K2Mo9S11 (R-3c): calculated and measured properties

Volume: calculated: DFT-r2SCAN 20.61 Å³/atom | lab: 20.29 Å³/atom (293 K, diffraction)